{"formula": "ScIn2P2As", "sg": "P-6m2", "xc": "r²SCAN", "remark": "doubtful", "mean density of states in a window of roughly ±0.2 eV centred on EF [states/eV per atom]": 0.093}
{"formula": "CdIr4", "sg": "R-3m", "case": "biaxial ε∥ = -0.75%, (0001) plane", "xc": "PET-OMat-S (machine-learned potential)", "strain energy Es [meV per atom]": 3.004, "mean in-plane stress (negative in compression) [GPa]": -4.241}
{"formula": "AgBr6Na2Y", "sg": "Fm-3m", "xc": "r²SCAN+rVV10", "calculated band-gap energy [eV]": 2.99}
{"formula": "Mn2O4Y", "sg": "C2/c", "xc": "GGA-PBE", "remark": "not the ground state", "total magnetic moment per atom [μB per atom]": 1.29}
{"formula": "Cd7S3Se2Te2", "sg": "Imm2", "case": "biaxial ε∥ = -1%, (010) plane", "xc": "GGA-PBE", "atomic volume [Å³/atom]": 29.5}
{"formula": "CsCl-type SiRu", "sg": "Pm-3m", "xc": "optB88-vdW", "remark": "without LO-TO splitting", "highest phonon wavenumber at q = 0 (without LO–TO splitting) [cm⁻¹]": 196}
{"formula": "AlLu2O6Sc", "sg": "R-3", "case": "R-3-type order, 36% pairs of dissimilar atoms", "xc": "MACE-MPA-0 (machine-learned potential)", "energy per atom referenced to the R-3-ordered phase with 73% unlike pairs [meV per atom]": 42.61}
{"formula": "B1 niobium carbide", "xc": "SevenNet-l3i5 (machine-learned potential)", "B0 [GPa]": 297, "lab value": "bulk modulus = 300 GPa (ultrasonic)"}
{"formula": "Ba3ZrNbSnO9", "sg": "Amm2", "xc": "GGA-PBE", "calculated band-gap energy [eV]": 0.00}
{"formula": "Hg3S2Se", "sg": "Cm", "xc": "vdW-DF2", "formation energy [eV per atom]": -0.27}
{"formula": "LaP2Ru2", "sg": "I4/mmm", "xc": "GGA-PBE", "c-axis resistivity–mean free path product [10⁻¹⁶ Ω m²]": 8.718}
{"formula": "magnesium oxide", "sg": "P6_3mc", "xc": "rigid-ion Morse (force field)", "isotropic shear modulus μ (Hill approximation) [GPa]": 30.59, "E_Hill [GPa]": 84.66, "c11 [GPa]": 165.8, "c12 [GPa]": 115.6, "c13 [GPa]": 87.58, "c33 [GPa]": 181.2, "lab value": "MgO (Fm-3m): shear modulus = 129 GPa (treated as isotropic solid); MgO (cubic, Fm-3m): Young's modulus = 320 GPa"}
{"formula": "TaTi3Si3Ge", "sg": "Pm", "xc": "PET-OMAD-S (machine-learned potential)", "isotropic shear modulus μ (Hill approximation) [GPa]": 94.33, "E_Hill [GPa]": 234.4, "ν (Hill average)": 0.243, "aggregate compressional wave velocity VP [km/s]": 6.423, "transverse sound velocity vt of the polycrystalline aggregate [km/s]": 3.744, "Debye temperature from elastic constants [K]": 503.0}
{"formula": "titanium dioxide(B)", "sg": "C2/m", "case": "uniaxially strained by -1% along [010]", "xc": "GFN1-xTB (tight binding)", "atomic volume [Å³/atom]": 10.5, "lab value": "unstrained TiO2 (P42/mnm): volume = 10.40 Å³/atom (diffraction)"}
{"formula": "CrC", "sg": "Fm-3m", "xc": "GGA-PBEsol", "density [g/cm³]": 6.490, "mean nearest-neighbor separation [Å]": 2.016, "cell length a [Å]": 4.031, "average C-site bond length (6 nearest neighbors) [Å]": 2.016, "lab value": "a = 4.03 Å (NaCl type)"}
{"formula": "Nb3CN", "sg": "R3m", "xc": "GGA-PBE", "mean density of states in a window of roughly ±0.2 eV centred on EF [states/eV per atom]": 0.544}
{"formula": "cubic strontium titanate", "xc": "PBE+U", "atomic volume [Å³/atom]": 12.4, "lab value": "volume = 11.91 Å³/atom (diffraction)"}
{"formula": "GeO6Si2", "sg": "C2", "case": "biaxial ε∥ = +1%, (001) plane", "xc": "PET-MAD-S 1.6 (machine-learned potential)", "atomic volume [Å³/atom]": 13.2}
{"formula": "WO3", "sg": "Pm-3m", "xc": "GGA-PBE", "ν (Hill average)": 0.269, "aggregate compressional wave velocity VP [km/s]": 7.644, "transverse sound velocity vt of the polycrystalline aggregate [km/s]": 4.298, "Debye temperature from elastic constants [K]": 590.5, "lab value": "WO3 (phase not stated): Debye temperature = 380 K (1 to 55 K, calorimetric, heat capacity)"}
{"formula": "Mn2ZrTiO6", "sg": "R3", "case": "+0.5% uniaxial strain along [1-100]", "xc": "GGA-PBEsol", "calculated band-gap energy [eV]": 1.35}
{"formula": "lithium hexafluoroarsenate", "sg": "R-3", "case": "[11-20] axis strained by -3%, remaining dimensions unchanged", "xc": "PBE0@PBE", "calculated band-gap energy [eV]": 8.41}
{"formula": "HfO6TiZr", "sg": "Imm2", "xc": "GGA-PBEsol", "calculated min. direct gap [eV]": 1.750}
{"formula": "Fe2MnNi5Pd4", "sg": "Pmmm", "xc": "GGA-PBEsol", "density [g/cm³]": 9.979, "mean nearest-neighbor separation [Å]": 2.535, "cell length a [Å]": 3.644, "lattice constant b [Å]": 3.669, "lattice constant c [Å]": 11.03, "average Pd-site bond length (12 nearest neighbors) [Å]": 2.607}
{"formula": "CrGe2Mn", "sg": "Fm-3m", "xc": "MACE-MPA-0 (machine-learned potential)", "aggregate compressional wave velocity VP [km/s]": 2.835, "transverse sound velocity vt of the polycrystalline aggregate [km/s]": 0.770, "Debye temperature from elastic constants [K]": 108.7}
{"formula": "Mg3SeTe2", "sg": "P3m1", "xc": "PET-OMat-S+D3(BJ) (machine-learned potential)", "lowest zone-center optical phonon frequency (negative if imaginary) [cm⁻¹]": 21.03}
{"formula": "ordered Hf0.5Zr0.5O2", "sg": "I4_1/a", "case": "biaxial ε∥ = +3%, (001) plane", "xc": "GGA-PBE", "calculated min. direct gap [eV]": 3.899}
{"formula": "alpha-HGaO2", "sg": "Pnma", "case": "+1.5% uniaxial strain along [010], other dimensions held", "xc": "HSE06@PBE", "calculated band-gap energy [eV]": 5.14, "lab value": "HGaO2 (α, Pnma): optical gap = 5.27 eV (direct allowed transition, sol-gel dip-coated film on quartz, UV-VIS absorption)"}
{"formula": "AlAsBN", "sg": "P-6m2", "xc": "PET-MAD-S 1.6+D3(BJ) (machine-learned potential)", "remark": "without LO-TO splitting", "highest phonon wavenumber at q = 0 (without LO–TO splitting) [cm⁻¹]": 952}
{"formula": "SnSSe", "case": "sheet, +1% biaxial strain in its plane", "xc": "SCAN", "strain energy Es [meV per atom]": 2.009, "average in-plane stress σ2D (+ tensile, − compressive) [N/m]": 0.870}
{"formula": "ClMn2P", "sg": "P3m1", "xc": "GGA-PBEsol", "remark": "not the ground state", "atomic volume [Å³/atom]": 16.1}
{"formula": "YSc4InN6", "sg": "Amm2", "case": "+2.4% biaxial strain in the (001) plane", "xc": "rSCAN", "calculated band-gap energy [eV]": 1.44}
{"formula": "B2 RuAl", "sg": "Pm-3m", "case": "at 7.5 GPa", "xc": "r²SCAN", "atomic volume [Å³/atom]": 12.9, "lab value": "RuAl (Pm-3m) at ambient pressure: volume = 13.39 Å³/atom (diffraction)"}